Computed values

Q: What does MGGAC give for MnScLi<sub>2</sub>Se<sub>4</sub> [No. 10]?
A: The magnetic moment is 0.5 μB/atom.

Task: estimate the mTASK result for TiMoZrHfO<sub>8</sub> [No. 16] (-0.8% uniaxial strain along [010]).
Answer: magnetic moment 0.2 μB/atom

Q: What does optPBE-vdW give for RhCoCr<sub>6</sub> [No. 115] (remark: doubtful)?
A: The magnetic moment is 0.1 μB/atom.

Task: estimate the HSE12s result for RuPbSrBaO<sub>6</sub> [No. 216] (remark: not the ground state).
Answer: magnetic moment 0.3 μB/atom

Task: estimate the r2SCAN result for cubic Laves phase Al<sub>2</sub>U.
Answer: magnetic moment 1.0 μB/atom

Task: estimate the HSE06 result for ZnNiSm<sub>2</sub>O<sub>6</sub> [No. 12].
Answer: magnetic moment 1.0 μB/atom

Task: estimate the optB88-vdW result for Zn<sub>2</sub>Fe<sub>2</sub>LaC [No. 123] (on the lattice of LaRu2Zn2C).
Answer: magnetic moment 0.5 μB/atom

Task: estimate the r2SCAN result for Al<sub>2</sub>CoNi<sub>2</sub>FeMn<sub>2</sub> [No. 115] (on the lattice of Mn2FeIr2CoAl2) (remark: doubtful: the run may have ended in a false, metastable or unconverged electronic or spin state).
Answer: magnetic moment 1.5 μB/atom

Task: estimate the r2SCAN result for Co<sub>3</sub>Ag<sub>3</sub>Mo<sub>2</sub> [No. 38] (+1.5% uniaxial strain along [010]).
Answer: magnetic moment 0.6 μB/atom

Task: estimate the HISS result for an atomically thin sheet of NpSeO<sub>5</sub>.
Answer: magnetic moment 0.1 μB/atom

Q: What does r2SCAN give for MnZnGe [No. 129] (on the lattice of MgMnGe)?
A: The magnetic moment is 1.2 μB/atom.

Task: estimate the r2SCAN result for Ni<sub>2</sub>PtCo<sub>2</sub>Mn<sub>3</sub> [No. 42] (-2.4% biaxial strain in the (001) plane) (remark: doubtful: it relaxed to a cell whose proportions differ from the given one's by over 8%).
Answer: magnetic moment 0.0 μB/atom

Q: What does HLE17 give for Al<sub>4</sub>CoFeO<sub>8</sub> [No. 216] (remark: not the ground state)?
A: The magnetic moment is 0.5 μB/atom.

Q: What does v2-sregTM give for L12 Fe3Pt [Pm-3m] (+1.5% uniaxial strain along [110])?
A: The magnetic moment is 2.2 μB/atom.
When unstrained Fe0.75Pt0.25 (Pm-3m) is measured, the saturation moment per atom is 2.15 μB.

Q: What does r2SCAN give for Sn<sub>2</sub>CrO<sub>6</sub> [No. 136] (-2.4% uniaxial strain along [110])?
A: The magnetic moment is 0.2 μB/atom.

Q: What does LDA give for SnNiPtMn [No. 216] (at 4 GPa)?
A: The magnetic moment is 1.0 μB/atom.

Q: What does optPBE-vdW give for PbBi<sub>2</sub>FeO<sub>6</sub> [No. 146] (R3 order with 42% unlike pairs)?
A: The magnetic moment is 0.4 μB/atom.

Task: estimate the r2SCANh result for trirutile VTa<sub>2</sub>O<sub>6</sub> (+2% biaxial strain in the (100) plane) (remark: not the ground state).
Answer: magnetic moment 0.3 μB/atom

Task: estimate the r2SCAN result for TiCo [Pm-3m] (-2.4% uniaxial strain along [111]) (remark: doubtful).
Answer: magnetic moment 0.4 μB/atom

Q: What does HSE06 give for Cr<sub>5</sub>CsSe<sub>8</sub> [No. 12] (at 2 GPa)?
A: The magnetic moment is 1.1 μB/atom.

Task: estimate the PBE0 result for VOI [P2/c].
Answer: magnetic moment 0.0 μB/atom

Q: What does r2SCAN give for Al<sub>8</sub>Ni<sub>4</sub>CoTi [No. 10]?
A: The magnetic moment is 0.1 μB/atom.

Q: What does r2SCAN give for Co<sub>2</sub>CdAsP [No. 107]?
A: The magnetic moment is 0.3 μB/atom.

Task: estimate the PBEsol result for Ga<sub>4</sub>Mn [No. 229] (+3% shear strain between [110] and [001]) (remark: not the ground state).
Answer: magnetic moment 0.1 μB/atom